{"formula": "Hf3SSe5", "sg": "R3", "case": "sheet, 1 layer", "xc": "LDA", "mean electron mass [m_e]": 0.34}
{"formula": "trigonal CdZnO2", "sg": "P3m1", "case": "point defect Y(Zn), 1 out of 9", "xc": "PBEsol", "lattice constant a [Å]": 3.412, "lattice constant c [Å]": 5.669, "mean distance from the doped site to its 4 nearest neighbours [Å]": 2.154, "change in volume per atom [%]": 2.569}
{"formula": "rocksalt yttrium nitride", "sg": "Fm-3m", "case": "(001) face, 12.1 Å thick layer", "observed": "bulk YN (Fm-3m): smallest direct gap 1.45 eV (powder, optical absorption edge)", "xc": "HSE06@PBE", "calculated smallest direct gap [eV]": 1.356}
{"formula": "pyrite-type palladium diarsenide", "case": "point defect V(As)⁰, supercell of 24 atoms", "xc": "LDA", "density of states within about 0.4 eV of the Fermi level [states/eV per atom]": 0.293}
{"formula": "monoclinic Zr2Ti3N5", "sg": "C2/m", "case": "(001) face, 19.5 Å thick layer", "xc": "PET-MAD-S 1.6 (machine-learned potential)", "surface energy [J/m2]": 2.01}
{"formula": "monoclinic chromium(II) fluoride", "sg": "P2_1/c", "case": "with -1.2% equibiaxial strain applied parallel to (100)", "observed": "unstrained CrF2 (distorted rutile, P21/c): ordered moment 4 μB (for Cr)", "xc": "PBE", "largest spin moment on one atom [μB]": 4.047}
{"formula": "α-lithium gallate", "case": "(11-20) face, 7.3 Å thick layer", "xc": "PBE", "electron affinity [eV]": 3.36}
{"formula": "hexagonal TaVWN3", "sg": "P-6", "xc": "r²SCAN", "energy of formation [eV/atom]": -0.98}
{"formula": "orthorhombic thallium metavanadate", "sg": "Pbcm", "case": "(010) face, 5.5 Å thick layer", "xc": "AM05", "calculated smallest direct gap [eV]": 3.102}
{"formula": "monoclinic MgSn2O3", "sg": "P2_1/m", "case": "point defect Au(Mg), 1 out of 4", "xc": "HSE06@PBE", "calculated widest gap near the Fermi level [eV]": 1.554, "calculated gap between filled and empty levels [eV]": 1.554, "net spin moment of the cell [μB]": 1, "largest spin moment on one atom [μB]": 0.456}
{"formula": "A15 Ta3Ge", "sg": "Pm-3n", "case": "neutral Ge vacancy, 32-atom cell, Ta-rich", "xc": "PET-OMAD-S (machine-learned potential)", "defect formation energy [eV]": 3.40}
{"formula": "YSc2N3", "sg": "I4/mmm", "case": "(110) surface, 4.6 Å film", "xc": "SevenNet-l3i5 (machine-learned potential)", "surface energy [J/m2]": 0.82}
{"formula": "tetragonal LaB2C2", "sg": "P4/mbm", "case": "point defect P(C), 12.5% P substitution", "xc": "PBEsol", "lattice constant a [Å]": 5.506, "lattice constant c [Å]": 3.940, "mean distance from the doped site to its 3 nearest neighbours [Å]": 1.862, "change in volume per atom [%]": 5.408}
{"formula": "monoclinic CaLaCu4Ge4", "sg": "C2/m", "case": "point defect La(i)⁰, 30-atom cell, chemical potentials of the pure elements", "xc": "MACE-MPA-0 (machine-learned potential)", "defect formation energy [eV]": 1.58}
{"formula": "tetragonal WGeSi", "sg": "I4mm", "xc": "rev-vdW-DF2", "remark": "doubtful: it includes the strain energy of another functional's geometry", "energy of formation [eV/atom]": -0.10}
{"formula": "trigonal MgCdZn2O4", "sg": "P3m1", "case": "(11-20) face, 6.7 Å thick layer", "xc": "PBE", "surface energy [J/m2]": 0.81}
{"formula": "Na3AgIn2", "sg": "Fd-3m", "xc": "optB88-vdW", "density of states within about 0.4 eV of the Fermi level [states/eV per atom]": 0.337}
{"formula": "trigonal GeSiCSn", "sg": "P3m1", "case": "(11-20) face, 3.8 Å thick layer", "xc": "PBE+D3(BJ)", "remark": "doubtful: it includes the strain energy of another functional's geometry", "surface energy [J/m2]": 0.91}
{"formula": "PbTiO3", "sg": "Cmm2", "case": "under -2.4% of biaxial strain in the (110) plane", "xc": "PBE", "lattice constant a [Å]": 5.296, "lattice constant b [Å]": 5.495, "lattice constant c [Å]": 4.637}
{"formula": "orthorhombic silica", "sg": "Pna2_1", "observed": "SiO2 (P42/mnm): optical gap 8.75 eV (single crystal, 290 K, optical absorption threshold)", "xc": "PBEsol", "calculated smallest direct gap [eV]": 5.685}
{"formula": "Co3NiFe4", "sg": "Im-3m", "case": "neutral Fe-on-Ni antisite, 32-atom cell", "xc": "PBE", "mean outward shift of the defect site's first shell of neighbours [Å]": -0.014, "largest shift of a host atom [Å]": 0.020}
{"formula": "platinum ditelluride", "case": "slab model of the (10-10) surface, roughly 14 Å in thickness, outermost Te sites occupied by S", "xc": "PBEsol", "work function [eV]": 5.49}
{"formula": "B20 nickel monosilicide", "sg": "P2_13", "case": "(110) face, 9.5 Å thick layer", "xc": "LDA", "density of states within about 0.2 eV of the Fermi level [states/eV per atom]": 0.407}
{"formula": "orthorhombic tungsten trioxide", "sg": "Pmmn", "case": "point defect Ta(W), -1% biaxial strain in the (100) plane, 1/8 doping", "xc": "r²SCAN", "substitution energy [eV]": -0.49}